Computed values

| compound | symmetry | system | functional | remark | result | lab value |
|---|---|---|---|---|---|---|
| KGeSb | P63mc | - | HISS | doubtful | conduction-band effective mass 0.09 mₑ | - |
| V2TiTaN4 | No. 25 | - | MACE-MPA-0 (machine-learned potential) | - | bulk modulus B0 302 GPa | - |
| In5Ag | No. 189 | - | PBEsol | - | formation energy per atom 0.05 eV atom⁻¹ | - |
| barium diselenide (BaSe2) | No. 140 | - | HSE06 | - | atomic volume 31.5 A^3/atom | BaSe2 (C2/c): volume = 33.10 Å³/atom (diffraction) |
| Ga3InP2Sb2 | No. 115 | (001) biaxial strain, ε∥ = -3%, ε⊥ = 0 | HSE06 | - | average distance from each atom to its closest neighbor 2.471 Å; shortest P–neighbor distance in the first coordination shell 2.387 Å; longest P bond length in the first coordination shell 2.518 Å | - |
| GeSbSe3 | No. 148 | - | r²SCAN+D3(BJ) | - | conduction-band effective mass 0.13 mₑ | - |
| C54 NbSi2 | Fddd | - | r2SCAN | - | mean density of states in a window of roughly ±0.2 eV centred on EF 0.269 states/eV per atom | - |
| Pb2SSe | C2/m | - | PET-OMAD-S (machine-learned potential) | - | VRH shear modulus G 23.42 GPa; Young's modulus (Voigt–Reuss–Hill average) 60.79 GPa; Poisson's ratio (Voigt–Reuss–Hill average) 0.298; speed of sound (longitudinal, polycrystalline) 3.176 km s⁻¹; polycrystalline transverse sound velocity 1.704 km s⁻¹; θD^el 188.8 K | - |